Within DFT (r2SCAN), LaNiSnSi (space group Cmcm) is found to have a lattice constant a of 4.305 Å, a lattice constant b of 17.78 Å, a lattice constant c of 4.344 Å, a density of 6.881 g/cm³, a mean distance to the nearest neighbour of 2.613 Å and a shortest distance between two atoms of 2.372 Å.
An As substitutional on O (next to 2 Ni and 1 W) in wolframite nickel tungsten oxide (1 out of 16) was studied in hybrid DFT (HSE06) (remark: not the ground state), where its theoretical widest gap near the Fermi level equals 1.472 eV, its theoretical gap between filled and empty levels equals 1.472 eV, its net spin moment of the cell equals 7 μB and its largest spin moment on one atom equals 1.763 μB. In experiments on undoped NiWO4 (monoclinic wolframite, P2/c), the band gap is 3.0 eV (powder, 300 K, optical absorption).
A (010)-oriented surface of monoclinic Y₂PdGe (space group P2₁/m, no. 11) (12.8 Å slab) was studied in DFT (PBEsol), where its surface energy equals 1.36 J/m².
Within DFT (LDA), a (110)-oriented surface of monoclinic dicadmium stannate (space group C2/m, no. 12) (12.5 Å slab) is found to have an electron affinity of 5.81 eV.
Within hybrid DFT (HSE06), Ni substituting for As in SrFe2NAs (space group Cmcm) (1 in 6) is found to have a density of states within about 0.4 eV of the Fermi level of 0.211 states/eV per atom, a spin polarisation near the Fermi level of 18.98 %, a net spin moment of the cell of 44.95 μB and a largest spin moment on one atom of 3.272 μB.
Within DFT (r2SCAN), a (110)-oriented surface of cubic LaScGa₂ (space group Fm3̄m, no. 225) (7.5 Å slab) is found to have a density of states within about 0.2 eV of the Fermi level of 1.155 states/eV per atom.
Within r2SCAN+D3(BJ)-ATM, the (010) surface of V5Si (space group Cmmm) (18.3 Å film) is found to have a work function of 5.08 eV.
tetragonal GaAl₂BN₄ (space group I4̄, no. 82) was studied in DFT (PBEsol), where its formation energy equals -1.05 eV per atom.
A (100)-oriented surface of orthorhombic Ag₂H₂F₅ (space group Immm, no. 71) (7.1 Å slab) was studied in hybrid DFT (HSE06), where its ionization potential equals 7.86 eV.
tetragonal SrMgZnGa₂ (space group I4̄m2, no. 119) was studied in DFT (PBEsol), where its density of states within about 0.4 eV of the Fermi level equals 0.417 states/eV per atom.
A neutral In vacancy (site 1 of 2) in ScIn2Al2N5 (space group Cm) (30-atom cell) was studied in hybrid DFT (HSE06), where its theoretical widest gap near the Fermi level equals 3.117 eV and its theoretical gap between filled and empty levels equals 0.000 eV.
A (010)-oriented surface of orthorhombic Sc₅AlN₆ (space group Cmmm, no. 65) (6.6 Å slab) was studied in hybrid DFT (HSE06), where its ionization potential equals 3.77 eV.
A (100)-oriented surface of monoclinic HfTi₄MoN₆ (space group C2/m, no. 12) (4.5 Å slab) was studied in DFT (r2SCAN), where its work function equals 3.51 eV.
Within DFT (PBEsol), a neutral In-on-Ga antisite defect (site 1 of 2) in rhombohedral InGa₂P₃ (space group R3, no. 146) (24-atom supercell, elemental reference states) is found to have a formation energy of 0.62 eV.
A C substitutional on Se in wurtzite cadmium(II) selenide (1 out of 18) was studied in hybrid DFT (HSE06) (remark: doubtful), where its theoretical widest gap near the Fermi level equals 0.806 eV. When undoped CdSe (P63mc) is measured, the band gap is 1.7 eV (300 K).
Within DFT (PBEsol), a Bi substitutional on Se in orthorhombic Pb₂SeTe (space group Pmm2, no. 25) (1 out of 8) is found to have a theoretical gap between filled and empty levels of 0.000 eV and a theoretical widest gap near the Fermi level of 0.282 eV. Measurements on undoped PbSe0.5Te0.5 (alloy, Fm-3m) find a band gap of 0.3 eV (300 K, optical gap).
Within hybrid DFT (HSE06), a neutral Mg-on-La antisite (site 1 of 5) in MgLa12Al3 (space group P4/mmm) (32-atom cell) is found to have a density of states within about 0.4 eV of the Fermi level of 0.956 states/eV per atom.
Within DFT (r2SCAN), a neutral H interstitial defect in monoclinic Pb₇Se₃Te₄ (space group Cm, no. 8) (42-atom supercell) is found to have a theoretical widest gap near the Fermi level of 0.874 eV and a theoretical gap between filled and empty levels of 0.000 eV.
Within DFT (LDA), the (010) surface of InGa2BAs4 (space group Cm) (5.9 Å film) is found to have an electron affinity of 5.06 eV.
Within r2SCAN+rVV10, a neutral native Te interstitial in rhombohedral Hf₄InTe₈ (space group R3̄m, no. 166) (52-atom supercell, elemental reference states) is found to have a formation energy of 1.38 eV.
A (101̄1)-oriented surface of rhombohedral V₂Mo₃ (space group R3̄m, no. 166) (3.6 Å slab) was studied in DFT (r2SCAN), where its surface energy equals 3.17 J/m².
monoclinic Ba₂RuO₂Se₂ (space group C2/m, no. 12) was studied in r2SCAN+rVV10, where its theoretical widest gap near the Fermi level equals 0.926 eV and its theoretical gap between filled and empty levels equals 0.926 eV.
The (001) surface of SrMgSn (space group Pnma) (8.7 Å film) was studied in DFT (PBEsol), where its ionization potential equals 2.57 eV.
Within DFT (PBEsol), a Zn substitutional on Li in tetragonal LiCa₂NTe (space group P4/mmm, no. 123) (1 out of 6) (remark: doubtful) is found to have a substitution energy of 0.78 eV.